Simulation summary

CaFeO₆Si₂ hedenbergite; PBE+U; volume per atom: 11.8 A^3/atom; vs lab value: volume = 11.25 Å³/atom (diffraction)
CsCl-type RuZr; r2SCAN; volume per atom: 17.3 A^3/atom; vs lab value: volume = 17.21 Å³/atom (diffraction)
hP12-B₂W (No. 194); PBE0; volume per atom: 9.1 A^3/atom; vs lab value: volume = 8.91 Å³/atom (diffraction)
Ga₃Rh (No. 136); MACE-MPA-0 (a learned potential that was trained on PBE), at its own relaxed structure and not DFT's; volume per atom: 17.9 A^3/atom; vs lab value: Ga3Rh (Cmc21): volume = 15.56 Å³/atom (diffraction)